First-principles data

| crystal | symmetry | case | lab value | method | remark | result |
|---|---|---|---|---|---|---|
| NiCo3Rh2 | C2/m | - | - | DFT-LDA | - | net spin moment 0.99 Bohr magnetons per atom |
| Cd2ZnTe3 | Cmc21 | - | - | vdW-DF2 | - | harmonic average of the effective mass of holes over crystal directions 0.147 m0 |
| CaLaS2 | R-3m | - | - | r²SCAN | - | basal-plane ρλ 17.05 10⁻¹⁶ Ω m²; c-axis resistivity scaling figure of merit (ρ0λ) 24.84 10⁻¹⁶ Ω m² |
| AgAlS2 | P3m1 | +3% biaxial strain in the (0001) plane, other dimensions held | unstrained AgAlS2 (I-42d): band gap = 3.13 eV (single crystal, room-temperature gap) | HSE | - | calculated band gap 2.75 eV |
| SnZn2Mg3 | P4/mmm | - | - | r²SCAN | - | mean atomic volume 19.5 A^3/atom |
| antiperovskite AlSc3N | - | - | - | r²SCAN | - | mean atomic volume 17.2 A^3/atom |
| AlCuNb2 | I4/mmm | - | - | GGA-PBEsol | - | mean atomic volume 15.4 A^3/atom |
| Ag3InSb2 | I4/mmm | - | - | GGA-PBEsol | doubtful | density of electronic states g(E) within roughly 0.2 eV on either side of the Fermi level 0.371 states/eV per atom |
| ordered Mg0.5Hg0.5S0.25Se0.25Te0.5 | Cmm2 | - | - | PET-OMAD-S (machine-learned potential) | - | E_f -0.59 eV atom⁻¹ |
| ordered Cs0.25Rb0.75CaAs0.5Sb0.5 | I4mm | - | - | vdW-DF2 | - | mean atomic volume 40.6 A^3/atom |
| Lu3LaSe4F4 | Imm2 | - | - | DD-PBE0+SOC | - | calculated direct band gap 2.780 eV |
| Sc3AlN4 | R-3m | - | - | PET-MAD-S 1.6 (machine-learned potential) | - | mean atomic volume 10.5 A^3/atom |
| Al5B2P2Sb5 | R3m | - | - | PET-MAD-S 1.6 (machine-learned potential) | - | E_f 0.02 eV atom⁻¹ |
| TiHfN2O | I4mm | - | - | r²SCAN | - | ε(0) 23.0 |
| In3Na2Cl5 | C2/m | - | - | r2SCANh+SOC | - | calculated band gap 2.49 eV |
| ilmenite-type MnGeO3 | R-3 | - | ordered moment = 4.6 μB (for Mn, 4.2 K, time-of-flight neutron powder diffraction) | BLYP | - | largest atomic spin magnetic moment 4.465 Bohr magnetons |